DFT results

HSE06+D3(BJ) run on monoclinic P₂Se (P2₁/m, monoclinic), -1.5% isotropic strain within the (001) plane finished: cell volume per atom = 19 A^3/atom
r2SCAN+SOC run on tetragonal Nb₂Si (I4/mcm, tetragonal) finished: cell volume per atom = 16 A^3/atom
GGA-PBEsol run on tetragonal Ge₂SnTe₂Ti (P4mm, tetragonal), [001] axis strained uniaxially by -1.2% finished: a-axis lattice constant = 3.849 Å, unit-cell parameter c = 8.813 Å, ρ = 7.212 g/cm^3, average nearest-neighbor distance = 2.849 Å, min. Sn–1NN distance = 2.999 Å, longest center-to-vertex distance in the Sn coordination polyhedron = 3.108 Å
PET-OMat-S+D3(BJ) (machine-learned potential) run on tetragonal HgMgS₄Zn₂ (I4̄2m, tetragonal) (remark: without LO-TO splitting) finished: ω_max(Γ) = 383 cm-1
r²SCAN run on rhombohedral Al₃As₄B₂Sb (R3m, rhombohedral) finished: cell volume per atom = 20 A^3/atom
GGA-PBEsol run on orthorhombic Al₃Pd₅ (Cmmm, orthorhombic) finished: cell volume per atom = 14 A^3/atom
r2SCAN+D3(BJ) run on TiSnPtS6 (R3) finished: lowest q = 0 optical phonon frequency ν_opt (minus sign if imaginary) = -32.14 cm-1
PET-OMAD-S (machine-learned potential) run on rhombohedral PbSeSnTe (R3m, rhombohedral) finished: lowest q = 0 optical phonon frequency ν_opt (minus sign if imaginary) = 39.67 cm-1
r²SCAN run on zircon-type calcium chromate finished: ΔE_f = -2.5 eV atom⁻¹ [experimental value: formation enthalpy = -1379 kJ/mol (298.15 K)]
PET-OMat-S (machine-learned potential) run on RbMnSe2 (I-4m2) finished: cell volume per atom = 29 A^3/atom
GGA-PBEsol run on monoclinic CNi₂Si₂Y₂ (C2/m, monoclinic), pressurized to 1.5 GPa (remark: doubtful: two programs disagree under PBEsol; without LO-TO splitting) finished: ω_max(Γ) = 817 cm-1
r²SCAN run on cubic Cu₃S₄Sb (P4̄3m, cubic) finished: cell volume per atom = 19 A^3/atom [experimental value: Cu3S4Sb (I-42m): volume = 19.49 Å³/atom (diffraction)]